Simulation summary

Q: What does LDA give for a (110)-oriented tetragonal Ba5Mg4Ga surface (space group P4/mmm) (film thickness 8.8 Å)?
A: The density of states within about 0.2 eV of the Fermi energy is 1.096 states/eV per atom.

Task: estimate the WC result for a (110) surface slab of BaSrIn (thickness ~14 Å, Na replacing the outermost Ba atoms).
Answer: WF 2.11 eV

As measured, undoped WO3 (P21/c) has a band gap of 2.75 eV (crystalline).
Q: What does AK13 give for Pt substituting for W in tetragonal WO3 (space group P4/ncc) (1 in 8) (remark: doubtful: the cells may differ in a second way, such as a distortion that only some of them made, so their differences needn't come from the stated change)?
A: The calculated max. energy gap near EF is 0.449 eV and the calculated E_gap (HOMO-LUMO) is 0.042 eV.

Experimentally, undoped Sr2SnO4 (Cmce) has an optical gap of 4.6 eV (roughly, at an unstated temperature, by optical absorption).
Q: What does CAM-B3LYP give for the Mg_Sr defect in tetragonal Sr2SnO4 (strontium orthostannate) (space group P42/ncm) (1 in every 8 substituted)?
A: The calculated max. energy gap near EF is 7.477 eV and the calculated E_gap (HOMO-LUMO) is 7.477 eV.